Simulation summary

formula  symmetry  functional  result  observed
C<sub>2</sub>H<sub>4</sub>N<sub>2</sub>Te<sub>2</sub>  P2<sub>1</sub>/c  rVV10  electron effective mass 1.17 electron masses  -
YTaO4  P21  DFT-PBEsol  formation energy -3.31 eV per atom  YTaO4 (M' monoclinic, P2/c): formation enthalpy -2067 kJ/mol (powder, 298 K, oxide melt solution calorimetry with literature oxide enthalpies)